r2SCAN gives Ni5Si (Cmmm) an average volume per atom of 10.4 Å^3/atom.

r2SCAN+SOC gives Sr2VO4Cl (Pbcm) an electronic band gap at the r2SCAN+SOC level of 4.17 eV.

r2SCAN gives Sc8IrZn2 (#12) a Sc 3d PDOS at EF (states/eV/Sc atom) of 0.67, an Ir 5d PDOS at EF (states/eV/Ir atom) of 0.16 and a Zn 3d PDOS at EF (states/eV/Zn atom) of 0.018.

r2SCAN predicts that Y4Rh7Ge6 (#229) has a mean Bader charge on yttrium atoms of 1.77 e, a mean Bader charge on rhodium atoms of -0.78 e and a mean Bader charge on germanium atoms of -0.27 e.

r2SCAN predicts that Ba3CuNb2O9 (#12) (remark: elastically unstable) has an elastic stiffness constant C11 of 280 GPa, an elastic stiffness constant C12 of 88.0 GPa, an elastic stiffness constant C13 of 88.0 GPa, an elastic stiffness constant C22 of 236 GPa, an elastic stiffness constant C23 of 77.1 GPa and an elastic stiffness constant C33 of 272 GPa.

r2SCAN predicts that NaAlMo2O8 (#15) has an average volume per atom of 14.0 Å^3/atom. Measurements on it find a volume of 14.07 Å³/atom (diffraction).

r2SCAN gives Ca2Au3In (#69) a L* (CIELAB colour) of 79, a CIELAB a* of 0.00, a colour coordinate b* of -6 and a CIELAB chroma of 6.

r2SCAN gives YPd4Al8 (I4/mmm) a free-carrier plasma energy without interband screening of 4.74 eV, a minimum unscreened ħω_p over polarizations of 4.43 eV, a lowest plasmon energy of 16.52 eV, a plasmonic figure of merit −ε′/ε″ at 633 nm of 0.18, an absorptance averaged over the solar spectrum in the opaque limit of 40 % and a fraction of daylight transmitted by a 10-nm-thick film of 26 %.